{"formula": "Si3C", "sg": "P3m1", "case": "C-site N (site 1 of 3), 16.7% N substitution", "xc": "DFT (PBEsol)", "unit-cell parameter a [Å]": 3.415, "c-axis length [Å]": 17.72, "average bond length at the dopant site (4 nearest neighbors) [Å]": 1.963, "relative change in volume per atom [%]": 0.806}
{"formula": "NbMoN2", "sg": "P-6m2", "case": "In substituting for Mo, 1 in 9", "xc": "DFT (PBEsol)", "unit-cell parameter a [Å]": 2.939, "c-axis length [Å]": 5.494, "average bond length at the dopant site (6 nearest neighbors) [Å]": 2.274, "relative change in volume per atom [%]": 1.403}
{"formula": "zircon-type BNbO4", "xc": "DFT (PBE)", "unit-cell parameter a [Å]": 6.278, "c-axis length [Å]": 5.497, "theoretical density [g/cc]": 5.142, "average distance from each atom to its closest neighbor [Å]": 1.575, "min. internuclear distance [Å]": 1.477, "observed": "a = 6.214, c = 5.476 Å (diffraction), density = 5.27 g/cm³ (zircon type, X-ray density)"}
{"formula": "Y2PF3", "sg": "Cmmm", "case": "Si substituting for P, 1 in 4", "xc": "DFT (r2SCAN)", "unit-cell parameter a [Å]": 7.971, "unit-cell edge length b [Å]": 8.613, "c-axis length [Å]": 4.260, "average bond length at the dopant site (4 nearest neighbors) [Å]": 2.853, "relative change in volume per atom [%]": 2.040}
{"formula": "HgCdBeSe3", "sg": "P3m1", "case": "Be-site Ga, substitution level 1/4", "xc": "DFT (r2SCAN)", "unit-cell parameter a [Å]": 4.172, "c-axis length [Å]": 10.29, "average bond length at the dopant site (4 nearest neighbors) [Å]": 2.641, "relative change in volume per atom [%]": 3.625}
{"formula": "1T-niobium disulfide", "xc": "r²SCAN+D3(BJ)", "unit-cell parameter a [Å]": 3.371, "c-axis length [Å]": 5.892, "theoretical density [g/cc]": 4.496, "average distance from each atom to its closest neighbor [Å]": 2.473, "average bond length from Nb to its 6 closest atoms [Å]": 2.473, "observed": "NbS2 (P-3m1): a = 3.42, c = 5.938 Å (film, 293 K, synchrotron powder XRD); NbS2 (rhombohedral, R3m): density = 4.4 g/cm³ (298 K)"}
{"formula": "AlAgLi2", "sg": "F-43m", "case": "Al-site Pb, substitution level 1/8", "xc": "DFT (PBEsol)", "unit-cell parameter a [Å]": 6.279, "average bond length at the dopant site (8 nearest neighbors) [Å]": 2.820, "relative change in volume per atom [%]": 2.628}
{"formula": "ordered Hf0.5Ti0.5N", "sg": "P3m1", "xc": "DFT (PBE)", "unit-cell parameter a [Å]": 3.128, "c-axis length [Å]": 15.14}
{"formula": "ordered Sn0.1Ge0.7Si0.2", "sg": "Cm", "case": "Ge-site As (site 4 of 7), substitution level 1/21", "xc": "DFT (PBEsol)", "unit-cell parameter a [Å]": 7.010, "unit-cell edge length b [Å]": 4.047, "c-axis length [Å]": 16.68, "average bond length at the dopant site (4 nearest neighbors) [Å]": 2.516, "relative change in volume per atom [%]": 0.594}
{"formula": "Pb4SnSe5", "sg": "R-3m", "xc": "DFT (PBEsol)", "unit-cell parameter a [Å]": 4.292, "c-axis length [Å]": 52.58}
{"formula": "GaMnCu2Te4", "sg": "I-4", "xc": "DFT (PBEsol)", "unit-cell parameter a [Å]": 5.940, "c-axis length [Å]": 11.98}
{"formula": "TiIr2NbO8", "sg": "Cmmm", "case": "F substituting for O (next to 2 Ir and 1 Ti), 1 in 16", "xc": "DFT (r2SCAN)", "unit-cell parameter a [Å]": 6.567, "unit-cell edge length b [Å]": 6.532, "c-axis length [Å]": 6.229, "average bond length at the dopant site (3 nearest neighbors) [Å]": 2.109, "relative change in volume per atom [%]": 1.054}
{"formula": "Al3Pt5", "sg": "Pbam", "case": "Al-site Ge (next to 4 Al and 8 Pt), substitution level 1/12", "xc": "DFT (PBEsol)", "unit-cell parameter a [Å]": 5.437, "unit-cell edge length b [Å]": 10.76, "c-axis length [Å]": 3.950, "average bond length at the dopant site (12 nearest neighbors) [Å]": 2.749, "relative change in volume per atom [%]": 0.456}
{"formula": "ferroelectric LiTaO3", "sg": "R3c", "case": "Nb substituting for Ta, 1 in 8", "xc": "DFT (PBEsol)", "unit-cell parameter a [Å]": 5.142, "c-axis length [Å]": 13.78, "average bond length at the dopant site (6 nearest neighbors) [Å]": 1.991, "relative change in volume per atom [%]": -0.033}
{"formula": "Ag4CsSe3", "sg": "P4/mmm", "xc": "DFT (LDA)", "unit-cell parameter a [Å]": 4.240, "c-axis length [Å]": 10.33}
{"formula": "GeSi2", "sg": "P1", "case": "Si-site Ga (site 4 of 8), substitution level 1/16", "xc": "DFT (PBE)", "unit-cell parameter a [Å]": 3.934, "unit-cell edge length b [Å]": 6.801, "c-axis length [Å]": 10.46, "average bond length at the dopant site (4 nearest neighbors) [Å]": 2.428, "relative change in volume per atom [%]": 0.715}
{"formula": "ordered PtGe0.25Si0.75", "sg": "Pm", "case": "Si-site As (site 1 of 3), 16.7% As substitution", "xc": "DFT (PBE)", "unit-cell parameter a [Å]": 5.738, "unit-cell edge length b [Å]": 3.687, "c-axis length [Å]": 6.095, "average bond length at the dopant site (8 nearest neighbors) [Å]": 2.749, "relative change in volume per atom [%]": 2.314}
{"formula": "corundum-type In2O3", "sg": "R-3c", "case": "Ge substituting for In, 1 in 12", "xc": "DFT (PBE)", "unit-cell parameter a [Å]": 5.551, "c-axis length [Å]": 14.71, "average bond length at the dopant site (6 nearest neighbors) [Å]": 2.003, "relative change in volume per atom [%]": -1.173}
{"formula": "Sn2SiGeO8", "sg": "Immm", "xc": "DFT (PBE)", "unit-cell parameter a [Å]": 6.068, "unit-cell edge length b [Å]": 6.433, "c-axis length [Å]": 6.566}
{"formula": "ordered Nb0.5Ta0.5Al3", "sg": "Cmmm", "case": "Al-site Ge (site 2 of 3), substitution level 1/24", "xc": "DFT (PBEsol)", "unit-cell parameter a [Å]": 5.415, "unit-cell edge length b [Å]": 8.509, "c-axis length [Å]": 5.415, "average bond length at the dopant site (12 nearest neighbors) [Å]": 2.823, "relative change in volume per atom [%]": -0.186}
{"formula": "Ga4YLi", "sg": "P-6m2", "xc": "DFT (PBE)", "unit-cell parameter a [Å]": 4.365, "c-axis length [Å]": 6.901, "observed": "a = 4.317, c = 6.872 Å (diffraction)"}
{"formula": "WNbSe4", "sg": "P-3m1", "xc": "PBE+D3(BJ)", "unit-cell parameter a [Å]": 3.345, "c-axis length [Å]": 25.33}
{"formula": "ordered Ge0.6Si0.4", "sg": "Cm", "xc": "DFT (r2SCAN)", "unit-cell parameter a [Å]": 20.47, "unit-cell edge length b [Å]": 3.941, "c-axis length [Å]": 5.568, "lattice angle β of the conventional cell [degrees]": 105.8}
{"formula": "ordered W0.75Mo0.25Si2", "sg": "Pmmm", "case": "Si-site Al (next to 5 Si and 5 W), substitution level 1/16", "xc": "DFT (PBE)", "unit-cell parameter a [Å]": 3.225, "unit-cell edge length b [Å]": 6.459, "c-axis length [Å]": 7.918, "average bond length at the dopant site (10 nearest neighbors) [Å]": 2.651, "relative change in volume per atom [%]": 0.644}
{"formula": "NiFe2", "sg": "P-3m1", "xc": "DFT (PBE)", "unit-cell parameter a [Å]": 4.039, "c-axis length [Å]": 2.472, "theoretical density [g/cc]": 8.100, "average distance from each atom to its closest neighbor [Å]": 2.463, "min. internuclear distance [Å]": 2.459}
{"formula": "ZnSn5O6", "sg": "Pmm2", "xc": "PBE+D3(BJ)", "unit-cell parameter a [Å]": 3.826, "unit-cell edge length b [Å]": 11.61, "c-axis length [Å]": 4.713, "theoretical density [g/cc]": 5.986, "average distance from each atom to its closest neighbor [Å]": 2.159, "average interlayer spacing [Å]": 4.713}
{"formula": "NiPtGe2", "sg": "P2_1/m", "xc": "DFT (PBEsol)", "unit-cell parameter a [Å]": 5.445, "unit-cell edge length b [Å]": 3.595, "c-axis length [Å]": 6.005, "theoretical density [g/cc]": 11.27, "average distance from each atom to its closest neighbor [Å]": 2.390, "lattice angle β of the conventional cell [degrees]": 90.09}
{"formula": "HgCdSTe", "sg": "Pmm2", "case": "Cd-site Bi, substitution level 1/8", "xc": "DFT (PBE)", "unit-cell parameter a [Å]": 4.535, "unit-cell edge length b [Å]": 4.470, "c-axis length [Å]": 6.304, "average bond length at the dopant site (4 nearest neighbors) [Å]": 2.899, "relative change in volume per atom [%]": 1.893}
{"formula": "zinc blende Si0.5Ge0.5", "xc": "DFT (r2SCAN)", "unit-cell parameter a [Å]": 5.544, "theoretical density [g/cc]": 3.927, "average distance from each atom to its closest neighbor [Å]": 2.400, "average bond length from Ge to its 4 closest atoms [Å]": 2.400}
{"formula": "PdTa2S6", "sg": "C2/m", "xc": "rev-vdW-DF2", "unit-cell parameter a [Å]": 11.84, "unit-cell edge length b [Å]": 3.265, "c-axis length [Å]": 9.971, "theoretical density [g/cc]": 6.316, "average distance from each atom to its closest neighbor [Å]": 2.411, "lattice angle β of the conventional cell [degrees]": 115.7, "observed": "a = 11.787, b = 3.272, c = 9.971 Å (diffraction, on the paper's own axes)"}
{"formula": "ZrGaH3", "sg": "Cmcm", "xc": "DFT (PBEsol)", "unit-cell parameter a [Å]": 3.511, "unit-cell edge length b [Å]": 10.66, "c-axis length [Å]": 5.419, "theoretical density [g/cc]": 5.369, "average distance from each atom to its closest neighbor [Å]": 1.877, "min. internuclear distance [Å]": 1.806}
{"formula": "GaIn3As2Sb2", "sg": "Pm", "case": "Sb-site Sn (4-fold site), 25% Sn substitution", "xc": "DFT (r2SCAN)", "unit-cell parameter a [Å]": 6.278, "unit-cell edge length b [Å]": 5.624, "c-axis length [Å]": 6.325, "average bond length at the dopant site (4 nearest neighbors) [Å]": 2.889, "relative change in volume per atom [%]": -0.312}